DFT results

PET-OMAD-S (machine-learned potential) run on AuAgSn in P4/nmm finished: frequency of the lowest Γ-point optical mode (negative values denote imaginary frequencies) = 39.01 1/cm
PBEsol run on Hf2WAl3 in R-3m, +1.5% uniaxial strain along [0001] finished: mean atomic volume = 17.3 Å^3/atom
rVV10 run on Sr2AgP in R-3m (remark: doubtful) finished: hole effective mass m_h* harmonically averaged over directions = 0.705 m0
PBEsol run on titanium disulfide in Pbca finished: mean atomic volume = 16.6 Å^3/atom [measured: TiS2 (C2/m): volume 39.12 Å³/atom (diffraction)]
r2SCAN run on delafossite AgAlO2 in R-3m, -0.8% biaxial strain in the (0001) plane finished: frequency of the lowest Γ-point optical mode (negative values denote imaginary frequencies) = 95.31 1/cm, Tr(κ_L)/3 at 300 K = 52.24 W/m-K, κ_lat ⊥ c at 300 K = 56.42 W/m-K, phonon thermal conductivity along the c-axis at 300 K = 43.88 W/m-K, average lattice thermal conductivity of the isotopically pure crystal at 300 K = 52.94 W/m-K
rVV10 run on Sn2MoSiO6 in R3 finished: mean atomic volume = 15.2 Å^3/atom
PBEsol run on RbSrH2F in P4/mmm (remark: without LO-TO splitting) finished: highest-frequency Γ mode without LO–TO splitting = 1100 1/cm
rev-vdW-DF2 run on Cs2ZrBr5I in I4mm, +0.8% biaxial strain in the (100) plane finished: mean atomic volume = 37.9 Å^3/atom